Simulation summary

With PBE+D3, we obtain for lanthanum dititanate (space group P21) a cell parameter a of 7.770 Å, a cell parameter along the b axis of 5.555 Å, a lattice parameter c of 13.083 Å and a lattice parameter β of 98.58 deg. When it is measured, a = 7.809, b = 5.546, c = 13.014 Å (powder diffraction, on the paper's own axes).